Computed values

Within r²SCAN+rVV10, Li2Ag5Cd5 (P3m1) is found to have a volume of 17.8 Å³ per atom.
the Zn-In-Bi compound Zn2InBi5 (Cm) was studied in r²SCAN+rVV10, where its volume equals 28.7 Å³ per atom.
Within HSE06+D3, WO2F2 (Pmc21) is found to have a volume of 18.9 Å³ per atom.
the Y-Co-Al compound Y10CoAl3 (P63/mmc) was studied in r²SCAN+rVV10, where its volume equals 27.0 Å³ per atom.
Within r²SCAN+rVV10, Y3N2 (C2/m) is found to have a volume of 18.1 Å³ per atom.
Within r²SCAN+rVV10, the Ba-In-Bi compound Ba5In2Bi6 (Pbam) is found to have a volume of 39.8 Å³ per atom.
As measured, TlSbTe2 (R-3m) has a volume of 32.93 Å³/atom (diffraction). Within r2SCAN, TlSbTe2 (R-3m) is found to have a volume of 34.2 Å³ per atom.
Within r2SCAN, Hf3SnO8 (P-1) is found to have a volume of 11.6 Å³ per atom.
In the lab, OsNb3 (Pm-3n) shows a volume of 16.93 Å³/atom (diffraction). Within r2SCAN, A15 OsNb3 (Pm-3n) is found to have a volume of 17.0 Å³ per atom.
Within r2SCAN, NaSrBr3 (sodium strontium bromide) (R-3) is found to have a volume of 34.1 Å³ per atom.
the Ti-Ir-Zn compound TiIrZn (P63/mmc) was studied in r2SCAN, where its volume equals 14.5 Å³ per atom.
Sn7NiGe16O48 (C2) was studied in r2SCAN, where its volume equals 13.1 Å³ per atom.
Experiment gives BiMg2O6P (Pnma) a volume of 12.25 Å³/atom (diffraction). Within r2SCAN, BiMg2O6P (Cmcm) is found to have a volume of 12.3 Å³ per atom.
Hf2AlB (hafnium aluminum boride) (P63/mmc) was studied in r2SCAN, where its volume equals 17.9 Å³ per atom.
Within r2SCAN, NaCu3Sb2 (C2/m) is found to have a volume of 20.2 Å³ per atom.
Experiment gives CoCrO4 (Cmcm) a volume of 11.92 Å³/atom (diffraction). CoCrO4 (cobalt chromium oxide) (Cmcm) was studied in r²SCAN+U, where its volume equals 11.9 Å³ per atom.